{"compound": "CuAgB2C2", "space_group": "P-3m1", "method": "rev-vdW-DF2", "remark": "doubtful", "lattice constant c [Å]": 9.117}
{"compound": "rhombohedral ordered Sn₀.₅Ge₀.₂₅Si₀.₂₅", "space_group": "No. 160", "system": "+1.2% biaxial strain in the (0001) plane", "method": "PET-OMat-S (machine-learned potential)", "volume [Å³/atom]": 29.6}
{"compound": "rhombohedral Al₂Sc₅N₇", "space_group": "No. 166", "system": "+1.5% biaxial strain in the (0001) plane", "method": "PBE", "remark": "doubtful: the gap is so narrow that the bands may be crossed or inverted", "calculated band gap [eV]": 0.12}
{"compound": "AuCu3-type In₃Sc", "system": "+2% biaxial strain in the (001) plane", "method": "PET-MAD-S 1.6 (machine-learned potential)", "volume [Å³/atom]": 23.0, "measured": "unstrained In3Sc (Pm-3m): volume = 22.18 Å³/atom (diffraction)"}
{"compound": "orthorhombic In₂AuSb₂", "space_group": "No. 41", "method": "PBEsol", "volume [Å³/atom]": 24.7}
{"compound": "orthorhombic MnCoNa₂F₇", "space_group": "No. 74", "method": "PBE+U", "largest spin moment on one atom [μB]": 3.880}
{"compound": "cubic TiZnPr₂O₆", "space_group": "No. 225", "method": "PET-OMat-S (machine-learned potential)", "lowest optical phonon at the zone centre (negative if imaginary) [cm⁻¹]": -265.2}
{"compound": "hexagonal gallium(III) phosphide", "system": "+1% uniaxial strain along [11-20]", "method": "GFN1-xTB (tight binding)", "energy relative to the unstrained cell [meV/atom]": 0.714, "uniaxial stress, positive in tension [GPa]": 1.021}
{"compound": "cubic MnAu", "space_group": "No. 221", "method": "PBEsol", "remark": "not the ground state", "density [g/cm³]": 13.32, "mean distance to the nearest neighbour [Å]": 2.732, "lattice constant a [Å]": 3.155, "mean distance from the Au site to its 8 nearest neighbours [Å]": 2.732, "measured": "a = 3.255 Å (β, CsCl type)"}
{"compound": "rhombohedral ordered AlP₀.₂₅As₀.₇₅", "space_group": "No. 160", "system": "-3% biaxial strain in the (0001) plane", "method": "PBEsol", "remark": "without LO-TO splitting", "top optical phonon [cm-1]": 446}
{"compound": "BiFeO3", "space_group": "R3c", "system": "+1% biaxial strain in the (10-10) plane", "method": "PBEsol", "density of states within about 0.2 eV of the Fermi level [states/eV per atom]": 0.641, "spin polarisation near the Fermi level [%]": -63.69, "largest spin moment on one atom [μB]": 2.407, "measured": "unstrained BiFeO3 (perovskite, R3c): ordered moment = 3.7 μB (for Fe, neutron diffraction)"}
{"compound": "orthorhombic GeTiO₄", "space_group": "No. 65", "method": "LDA", "volume [Å³/atom]": 9.8}
{"compound": "V2Ir3Cu3", "space_group": "P-4m2", "system": "at 15 GPa", "method": "PBE", "density of states within about 0.2 eV of the Fermi level [states/eV per atom]": 0.941}
{"compound": "Ga5AlBi6", "space_group": "P3m1", "method": "PET-OMAD-S (machine-learned potential)", "lowest optical phonon at the zone centre (negative if imaginary) [cm⁻¹]": 18.51}
{"compound": "tetragonal Zr₂LaKO₆", "space_group": "No. 123", "method": "PBEsol", "remark": "without LO-TO splitting", "top optical phonon [cm-1]": 756}
{"compound": "SnCl₅", "system": "2D sheet", "method": "PBEsol", "work function [eV]": 6.89}
{"compound": "InAlPAs", "space_group": "Pmm2", "method": "GW (G₀W₀@PBE)", "calculated band gap [eV]": 1.62}
{"compound": "B1 indium(III) nitride", "method": "LDA", "remark": "doubtful", "density of states within about 0.2 eV of the Fermi level [states/eV per atom]": 0.032}
{"compound": "monoclinic AlB₃N₃P", "space_group": "No. 8", "method": "PBE0@PBE", "calculated smallest direct gap [eV]": 3.067}
{"compound": "tetragonal dihafnium nitride (Hf₂N)", "space_group": "No. 136", "system": "+2.4% biaxial strain in the (001) plane", "method": "SevenNet-l3i5 (machine-learned potential)", "remark": "without LO-TO splitting", "top optical phonon [cm-1]": 437}
{"compound": "hexagonal dilithium peroxide (LiO)", "space_group": "No. 189", "method": "HSE06@PBE", "calculated band gap [eV]": 4.21, "measured": "LiO (P63/mmc): optical gap = 3.0 eV (powder, 295 K, UV/Vis diffuse reflectance)"}
{"compound": "monoclinic W₃MoS₆Se₂", "space_group": "No. 8", "system": "+0.8% uniaxial strain along [001]", "method": "PET-OMAD-S+D3(BJ) (machine-learned potential)", "energy relative to the unstrained cell [meV/atom]": 0.725, "uniaxial stress, positive in tension [GPa]": 1.727}
{"compound": "orthorhombic ordered W₀.₅Mo₀.₅", "space_group": "No. 74", "method": "PBEsol", "longest distance from W to its first shell of neighbours [Å]": 2.723}
{"compound": "cobalt pentlandite (Co₉S₈)", "system": "-3% uniaxial strain along [001]", "method": "PET-OMat-S (machine-learned potential)", "volume [Å³/atom]": 13.8, "measured": "unstrained Co9S8 (Fm-3m): volume = 14.39 Å³/atom (diffraction)"}